Computed values

beta-NiZn in No. 221, with the lattice vectors of NiAl by PBEsol → density of states N(E) averaged over approximately E$_{F}$ ± 0.2 eV 0.586 states/eV per atom, mean carrier speed at the Fermi energy 4.473 10⁵ m/s, largest local spin magnetic moment μ$_{spin}$ 0.000 μB
alpha-AuTi by r2SCAN → density of states N(E) averaged over approximately E$_{F}$ ± 0.2 eV 0.503 states/eV per atom, mean carrier speed at the Fermi energy 4.443 10⁵ m/s
Pt in Fm-3m by PBE → density of states N(E) averaged over approximately E$_{F}$ ± 0.2 eV 1.873 states/eV per atom, mean carrier speed at the Fermi energy 4.070 10⁵ m/s, orientationally averaged unscreened plasma frequency 8.545 eV, mean ρ$_{0}$ × λ over crystal directions 3.565 10⁻¹⁶ Ω m²; vs lab value: plasma energy 6.6 eV (300 K, infrared Drude fit)
gamma-vanadium dihydride, (001) biaxial strain, ε = -1.5% by vdW-DF-cx → density of states N(E) averaged over approximately E$_{F}$ ± 0.2 eV 0.458 states/eV per atom, mean carrier speed at the Fermi energy 3.520 10⁵ m/s, orientationally averaged unscreened plasma frequency 5.168 eV, ħω_p,ab 5.063 eV, Drude plasma energy ħω_p along the c axis 5.371 eV, mean ρ$_{0}$ × λ over crystal directions 7.032 10⁻¹⁶ Ω m²
delta′-niobium nitride by PBEsol → density of states N(E) averaged over approximately E$_{F}$ ± 0.2 eV 0.202 states/eV per atom, mean carrier speed at the Fermi energy 4.733 10⁵ m/s, orientationally averaged unscreened plasma frequency 3.493 eV, ħω_p,ab 3.258 eV, Drude plasma energy ħω_p along the c axis 3.919 eV, mean ρ$_{0}$ × λ over crystal directions 20.55 10⁻¹⁶ Ω m²; vs lab value: NbN (Fm-3m): plasma energy 9.15 eV (film, Drude-Lorentz fit to a published dielectric function), plasma energy 7.17 eV (film, 295 K, Drude-Lorentz fit to published optical spectra)
hexagonal palladium monotelluride by r2SCAN → density of states N(E) averaged over approximately E$_{F}$ ± 0.2 eV 0.505 states/eV per atom, mean carrier speed at the Fermi energy 5.764 10⁵ m/s
NiAs-type nickel antimonide by LDA → density of states N(E) averaged over approximately E$_{F}$ ± 0.2 eV 0.473 states/eV per atom, mean carrier speed at the Fermi energy 6.431 10⁵ m/s
L12 InPt$_{3}$ in No. 221, (001) biaxial strain, ε = -1.5% by PBE → density of states N(E) averaged over approximately E$_{F}$ ± 0.2 eV 0.722 states/eV per atom, mean carrier speed at the Fermi energy 3.996 10⁵ m/s
AlB2-type yttrium diboride, (0001) biaxial strain, ε = -3.6% by PBE → density of states N(E) averaged over approximately E$_{F}$ ± 0.2 eV 0.371 states/eV per atom, mean carrier speed at the Fermi energy 5.861 10⁵ m/s, orientationally averaged unscreened plasma frequency 5.599 eV, ħω_p,ab 5.939 eV, Drude plasma energy ħω_p along the c axis 4.848 eV, mean ρ$_{0}$ × λ over crystal directions 9.982 10⁻¹⁶ Ω m²
WTiC in Cmmm, on the lattice of HfTiC by LDA → density of states N(E) averaged over approximately E$_{F}$ ± 0.2 eV 0.601 states/eV per atom
TiZr2N3 in P-3m1 by PBEsol → density of states N(E) averaged over approximately E$_{F}$ ± 0.2 eV 0.339 states/eV per atom, orientationally averaged unscreened plasma frequency 7.310 eV, ħω_p,ab 7.132 eV, Drude plasma energy ħω_p along the c axis 7.654 eV, mean ρ$_{0}$ × λ over crystal directions 7.475 10⁻¹⁶ Ω m², ρλ figure of merit for basal-plane transport 7.627 10⁻¹⁶ Ω m²
CaNi2Si2 in I4/mmm by PBEsol → density of states N(E) averaged over approximately E$_{F}$ ± 0.2 eV 0.575 states/eV per atom, orientationally averaged unscreened plasma frequency 5.451 eV, ħω_p,ab 5.462 eV, Drude plasma energy ħω_p along the c axis 5.429 eV, mean ρ$_{0}$ × λ over crystal directions 9.300 10⁻¹⁶ Ω m², ρλ figure of merit for basal-plane transport 8.636 10⁻¹⁶ Ω m²
Al$_{3}$N$_{2}$P in No. 156 by PW91 → density of states N(E) averaged over approximately E$_{F}$ ± 0.2 eV 0.117 states/eV per atom
zirconium ruthenium platinum silicide ZrRuPtSi$_{2}$ in No. 119 by PBE → density of states N(E) averaged over approximately E$_{F}$ ± 0.2 eV 0.381 states/eV per atom
ThCr2Si2-type As$_{2}$BaPd$_{2}$ by PBEsol → density of states N(E) averaged over approximately E$_{F}$ ± 0.2 eV 0.438 states/eV per atom
intermetallic HfTaCu$_{2}$ in No. 187, with the lattice vectors of TiTaCu$_{2}$ by vdW-DF-cx → density of states N(E) averaged over approximately E$_{F}$ ± 0.2 eV 0.701 states/eV per atom, mean carrier speed at the Fermi energy 3.316 10⁵ m/s
Cu in Fm-3m, -2.25% biaxial strain in the (001) plane, other dimensions held by r2SCAN → density of states N(E) averaged over approximately E$_{F}$ ± 0.2 eV 0.277 states/eV per atom, mean carrier speed at the Fermi energy 11.54 10⁵ m/s, orientationally averaged unscreened plasma frequency 9.487 eV, ħω_p,ab 9.482 eV, Drude plasma energy ħω_p along the c axis 9.498 eV, mean ρ$_{0}$ × λ over crystal directions 6.355 10⁻¹⁶ Ω m²; vs lab value: unstrained Cu (Fm-3m): plasma energy 8.76 eV (Drude fit to optical data), plasma energy 8.4 eV (300 K, infrared Drude fit)
intermetallic TiNbWAl$_{5}$ in No. 123 by PBE → density of states N(E) averaged over approximately E$_{F}$ ± 0.2 eV 0.512 states/eV per atom
HfWMoC3 in P3m1 by revPBE → density of states N(E) averaged over approximately E$_{F}$ ± 0.2 eV 0.473 states/eV per atom
AlB2-type magnesium diboride in No. 191, uniaxial strain ε = -1.6% along [0001] by PBE → density of states N(E) averaged over approximately E$_{F}$ ± 0.2 eV 0.232 states/eV per atom, mean carrier speed at the Fermi energy 8.420 10⁵ m/s, orientationally averaged unscreened plasma frequency 7.086 eV, ħω_p,ab 7.080 eV, Drude plasma energy ħω_p along the c axis 7.098 eV, mean ρ$_{0}$ × λ over crystal directions 9.066 10⁻¹⁶ Ω m²; vs lab value: MgB2 (P6/mmm): plasma energy 6.3 eV (roughly, along c, from the spectral weight below 1.7 eV, at room temperature, by ellipsometry and reflectivity, on a single crystal); unstrained MgB2 (P6/mmm): plasma energy 6.3 eV (in the basal plane, 295 K, ellipsometry and reflectivity)
rock-salt LaTe in Fm-3m by LDA → density of states N(E) averaged over approximately E$_{F}$ ± 0.2 eV 0.676 states/eV per atom, mean carrier speed at the Fermi energy 6.515 10⁵ m/s
MAX-phase CGeTi$_{2}$, uniaxial strain ε = +1.5% along [0001] by LDA (remark: doubtful) → density of states N(E) averaged over approximately E$_{F}$ ± 0.2 eV 0.379 states/eV per atom
intermetallic YRh$_{3}$Ga in No. 221 by LDA → density of states N(E) averaged over approximately E$_{F}$ ± 0.2 eV 0.958 states/eV per atom
WRu2Al in Fm-3m by WC (remark: doubtful: the average over energy may be far from the value at the Fermi level itself, and can even change the other way) → density of states N(E) averaged over approximately E$_{F}$ ± 0.2 eV 1.153 states/eV per atom